First-principles data

We ran SCAN+rVV10 on Mg2Pd2In3(110) surface (#12) (slab thickness = 7.8 Å) and found that its calculated band gap E_g is 0.00 eV.
When ordered Hf2.5Ti0.5ZrO (#139) is calculated with AM05, the calculated band gap E_g is 0.00 eV.
We ran HSE06 on ScPd4Au3(100) surface (#139) (slab thickness = 4.1 Å) and found that its calculated band gap E_g is 0.00 eV.
When Y2Au2Bi(100) surface (#127) (slab thickness = 7.9 Å) is calculated with optB88-vdW, the calculated band gap E_g is 0.00 eV.
We ran LDA on the (11-20) surface of GaBNP (P3m1) (7.9 Å film) and found that its calculated band gap E_g is 1.29 eV.
We ran r2SCAN on Co2Pt3Cu(101) surface (#123) (slab thickness = 10.4 Å) and found that its calculated band gap E_g is 0.00 eV.
We ran r2SCAN+SOC on the (110) surface of Ta8Nb (I4/mmm) (20.9 Å film) and found that its calculated band gap E_g is 0.00 eV.
We ran AM05 on Co2Zn2Ga (#127) and found that its calculated band gap E_g is 0.00 eV.
We ran HSE12s on Ba7SrPb2Te10 (Amm2) and found that its calculated band gap E_g is 1.86 eV.
We ran HSE06 on MnPt5(100) surface (#65) (slab thickness = 7.7 Å) and found that its calculated band gap E_g is 0.00 eV.
When Ba2ZnIn(110) surface (#225) (slab thickness = 8.7 Å) is calculated with HSE06, the calculated band gap E_g is 0.00 eV.
When BeZn3Se4(11-20) surface (#160) (slab thickness = 5.8 Å) is calculated with HSE06, the calculated band gap E_g is 2.98 eV.
We ran HSE06 on the (100) surface of BaAgGa3 (I4mm) (6.7 Å film) and found that its calculated band gap E_g is 0.00 eV.
We ran HISS+SOC on BeTlBr3(001) surface (#12) (slab thickness = 10.8 Å) and found that its calculated band gap E_g is 4.68 eV.
When PdNiSb4 (P21/c) is calculated with rVV10, the calculated band gap E_g is 0.00 eV.
We ran PBEsol on the (111) surface of NiCd3 (Pm-3m) (9.5 Å film) and found that its calculated band gap E_g is 0.00 eV.
We ran HSE06 on SrAgAl2Si(010) surface (#44) (slab thickness = 10.9 Å) and found that its calculated band gap E_g is 0.00 eV.
We ran TASK on LaY2Lu3N6 (C2/m) and found that its calculated band gap E_g is 0.99 eV.
We ran HSE06 on BaYNO (Pca21) and found that its calculated band gap E_g is 2.87 eV.
As measured, Cu3Nb2O8 (P-1) has a band gap of 2.5 eV (film, 145 nm, 295 K, UV-vis absorption edge). We ran PBEsol on Cu3Nb2O8(010) surface (#2) (slab thickness = 14.4 Å) (remark: not the ground state) and found that its calculated band gap E_g is 0.00 eV.
When MgAgBi(110) surface (#216) (slab thickness = 11.7 Å) is calculated with HSEsol, the calculated band gap E_g is 0.00 eV.
We ran PBEsol on Sr3Hg2Sn2 (#71) and found that its calculated band gap E_g is 0.00 eV.
When Mg4Ag3Sn(11-20) surface (#166) (slab thickness = 7.1 Å) is calculated with HSE06, the calculated band gap E_g is 0.00 eV.
When the (101) surface of Ca3Ag2Zn (P4/mmm) (6.9 Å film) is calculated with r2SCAN, the calculated band gap E_g is 0.00 eV.
When Ba2Cu3BiO6(101) surface (#123) (slab thickness = 11.0 Å) is calculated with LDA, the calculated band gap E_g is 0.00 eV.
When Fe3Al2(010) surface (#43) (slab thickness = 12.3 Å) is calculated with HISS, the calculated band gap E_g is 0.00 eV.
We ran PBEsol on CuHg2GaSe4 (#42) and found that its calculated band gap E_g is 0.00 eV.
We ran BEEF-vdW on ZrNbCAs (P-3m1) and found that its calculated band gap E_g is 0.00 eV.
When LaAu2GaSn(100) surface (#129) (slab thickness = 4.5 Å) is calculated with r2SCAN, the calculated band gap E_g is 0.00 eV.
We ran r2SCAN+SOC on Sr2Ca2Pt2Pd (#160) and found that its calculated band gap E_g is 0.00 eV.
We ran r2SCAN on Ti2SiN (#166) and found that its calculated band gap E_g is 0.00 eV.
When WSi3C4 (Fmm2) is calculated with LDA, the calculated band gap E_g is 0.00 eV.